First-principles data

Formula & Symmetry & Case & Theory & Remark & Result & experiment \\
\hline
PbBeS2 & P3m1 & - & r2SCAN & - & mean atomic volume 22.8 Å3/atom & - \\
WO3 & P-421m & +2.4% biaxial strain in the (001) plane & PBE & - & mean atomic volume 14.5 Å3/atom & unstrained WO3 (P21/c): volume 13.22 Å³/atom (diffraction) \\
BN & P-6m2 & - & GW (G0W0 from PBE) & - & calculated bandgap 5.99 eV & optical gap 6.04 eV (deep-UV cryogenic micro-photoluminescence of the exciton) \\
TiWAl6 & P4/mmm, No. 123 & - & PET-OMAD-S (machine-learned potential) & - & bulk modulus K 125 GPa & - \\
spinel CdY2Se4 & - & shear strain of +0.75% between the [110] and [001] directions & r2SCAN & - & electron band mass 0.20 m_e & - \\
Li2SrTa2S7 & I4/mmm & - & r2SCAN & - & ΔEf -1.34 eV atom⁻¹ & - \\
SiGe & P63/mmc & - & AM05 & - & density of states within about 0.2 eV of the Fermi energy 0.342 states/eV per atom; average Fermi velocity 11.72 10⁵ m/s; energy relative to zinc blende 253.9 meV per atom & - \\
magnesium germanium nitride & P3m1, No. 156 & +1% biaxial (0001) strain at constant perpendicular cell length & PBEsol & without LO-TO splitting & ω_max(Γ) 803 cm⁻¹ & - \\
WMoTe4 & P-6m2, No. 187 & - & rev-vdW-DF2 & doubtful & reciprocal of the direction-averaged inverse hole effective mass 1.447 m_e & - \\
ScAlN2 & Pna21 & - & PET-OMat-S (machine-learned potential) & - & ΔEf -1.56 eV atom⁻¹ & - \\
Al2TaRu3 & P4/mmm, No. 123 & - & PBEsol & doubtful: it includes the strain energy of another functional's geometry & ΔEf -0.64 eV atom⁻¹ & - \\
Mg6Zn2CN & P4/mmm & -1.6% biaxial strain in the (100) plane & PBE & - & mean atomic volume 16.2 Å3/atom & - \\